Calculated properties

Compound & Space group & System & Theory & Remark & Result & measured \\
\hline
Ti$_2$Si$_5$C$_5$Sn$_2$ & R3m, #160 & - & DFT-r2SCAN & - & average DOS within approximately ±0.4 eV of the Fermi level 0.316 states/eV per atom; spin polarisation near the Fermi level 6.86 %; largest local spin magnetic moment μ$_{spin}$ 0.226 μ_B & - \\
Zr$_7$C$_3$N$_4$ & R$\bar{3}$m, #166 & -0.5% uniaxial strain parallel to [11$\bar{2}$0] & DFT-r2SCAN & - & average DOS within approximately ±0.4 eV of the Fermi level 0.258 states/eV per atom; energy difference ΔE with respect to the unstrained lattice 0.457 meV atom⁻¹; uniaxial normal stress (compression negative) -2.144 GPa & - \\
Sr3Al3Si2SbO14 & P321 & - & DFT-HSE06 & doubtful: it includes the strain energy of another functional's geometry & E$_f$ -2.99 eV atom⁻¹ & - \\
C$_7$H$_6$BrN$_3$O$_4$S$_2$ & P1, #1 & - & r2SCAN+D3(BJ) & - & bulk elastic modulus 19 GPa & - \\
Ti$_3$NbC$_3$ & Cmcm, #63 & - & HISS & - & calculated electronic band gap 0.00 eV & - \\
CuSiO$_3$ & R3c, #161 & - & DFT-r2SCAN & - & mean atomic volume 8.4 Å³ per atom & CuSiO3 (R-3): volume = 15.50 Å³/atom (diffraction) \\
TaW$_2$Mo$_5$ & P4$_2$/mmc, #131 & - & PET-OMat-S (machine-learned potential) & - & mean atomic volume 16.1 Å³ per atom & - \\
Pd$_5$Cu & P4/mmm, #123 & - & DFT-r2SCAN & - & mean atomic volume 14.4 Å³ per atom & - \\
Ru$_4$Pd$_4$Ni & I4/mmm, #139 & - & DFT-PBEsol & - & average DOS within approximately ±0.2 eV of the Fermi level 1.428 states/eV per atom & - \\
Rh$_3$Pt$_2$Ni & P3m1, #156 & - & SevenNet-l3i5 (machine-learned potential) & not the ground state & arithmetic mean of the Voigt and Reuss shear moduli 64.76 GPa; VRH Young's modulus 178.4 GPa; single-crystal elastic constant C11 340.4 GPa; single-crystal elastic constant C12 208.5 GPa; single-crystal elastic constant C13 182.7 GPa; single-crystal elastic constant C33 348.4 GPa & - \\
TaPdCuIn & F$\bar{4}$3m, #216 & - & DFT-r2SCAN & - & single-crystal elastic constant C44 85.75 GPa; Poisson's ratio (Hill) 0.396 & - \\
Zn$_2$MnPN$_4$ & Amm2, #38 & - & DFT-r2SCAN & - & Θ$_D$ (elastic) 634.5 K & - \\